DFT results

Na2Pt3O4 (space group Immm)
functional: r2SCAN
volume per atom: 12.6 Å³ per atom

rock-salt GaTe
functional: MACE-MPA-0 (machine-learned potential)
volume per atom: 26.0 Å³ per atom
observed: GaTe (C2/m): volume = 29.94 Å³/atom (diffraction)

NaScAs2O7 (space group C2), +1% biaxial strain in the (001) plane
functional: HSE06
volume per atom: 13.3 Å³ per atom

Ga2Al5P7 (space group R3m, No. 160), -2% [11-20] uniaxial strain
functional: SevenNet-l3i5+D3(BJ) (machine-learned potential)
volume per atom: 20.0 Å³ per atom